Computed values

According to r²SCAN, the (11-20) Si3Ge2Sn surface (space group P3m1) (H-terminated 6.0 Å slab) has a calculated band gap of 1.72 eV.
According to HSE03, Ti2N2S (space group Cmc21) has a calculated band gap of 1.94 eV.
According to PBE, a slab cut parallel to the (110) plane of TiO2 (thickness of about 10 Å, with substitution of the outermost O by S) has a calculated band gap of 0.00 eV.
At the PBE+D3(BJ) level, the (11-20) surface of Zn3S2Se (space group P3m1) (5.8 Å film) shows a calculated band gap of 2.25 eV.
At the HSE06@PBE level, the (11-20) ZnSiN2 surface (space group R3m) (d_slab = 4.6 Å) shows a calculated band gap of 2.29 eV.
At the HSE06 level, MgZn3O4 (space group Pm-3m) shows a calculated band gap of 2.74 eV. When Mg0.25Zn0.75O (alloy, wurtzite, P63mc) is measured, the band gap is 3.8 eV (film, 300 K, optical absorption).
According to HSEsol, NaBeAs (space group P63/mmc) has a calculated band gap of 1.99 eV.
According to optB88-vdW, Ti5C2N3 (space group C2/m) has a calculated band gap of 0.00 eV.
According to optB88-vdW, the (100) surface of WAl2 (space group Cmmm) (3.7 Å film) has a calculated band gap of 0.00 eV.
At the PBEsol level, the (11-20) PtCoOSe surface (space group R3m) (d_slab = 7.7 Å) shows a calculated band gap of 0.00 eV.
According to B3LYP, beta-SiC has a calculated band gap of 3.08 eV. Measurements on it find a band gap of 2.2 eV (3C, bulk).
According to HSE06@PBE, MgPb3I8 (space group P2/m) has a calculated band gap of 3.03 eV.
According to LDA, the (100) surface of Ga4AlP5 (space group I-4m2) (7.8 Å film) has a calculated band gap of 1.19 eV.
At the PBE level, the (10-10) surface of RhCo2 (space group P-3m1) (4.5 Å film) shows a calculated band gap of 0.00 eV.
According to PBE, Y2Sc2AlInN6 (space group C2) has a calculated band gap of 1.10 eV.
According to PBE, In3Al2N2As3 (space group Cm) has a calculated band gap of 0.00 eV.
According to HSE06@PBE, the (11-20) wurtzite ZnTe surface (space group P63mc) (d_slab = 6.4 Å) has a calculated band gap of 2.65 eV. Experiment gives ZnTe (P63mc) an optical gap of 3.13 eV (nanostructure, 1.5 nm, (11-20) face, UV-Vis absorption).
At the PBE+D3(BJ) level, InGaAlP3 (space group P3m1) shows a calculated band gap of 1.18 eV.
At the HSE06+D3(BJ) level, the (100) surface of MgPbO2 (space group P4/nmm) (9.6 Å film) shows a calculated band gap of 2.35 eV.
According to PBE, the (11-20) wurtzite GaAs surface (space group P63mc) (d_slab = 4.1 Å) has a calculated band gap of 1.81 eV. In experiments on bulk GaAs (zincblende, F-43m), the band gap is 1.42 eV (300 K, spectroscopic ellipsometry).
According to PBEsol, the (11-20) surface of Cd2Zn3S3Te2 (space group R3m) (4.1 Å film) has a calculated band gap of 2.51 eV.
According to PBE, the (100) Ga3Al2As5 surface (space group Imm2) (d_slab = 4.1 Å) has a calculated band gap of 1.77 eV. As measured, Al0.40Ga0.60As (alloy, F-43m) has a band gap of 1.92 eV (film, 296 K, band-edge photoluminescence peak energy, composition by AES).
According to HSE06@PBE, a nanosheet of BiSbSeTe2 (space group R3m) (thickness 1 layer) has a calculated band gap of 1.12 eV.
At the PBE+SOC level, zinc-blende CuCl shows a calculated band gap of 0.46 eV. In experiments on CuCl (F-43m), the band gap is 3.39 eV (γ).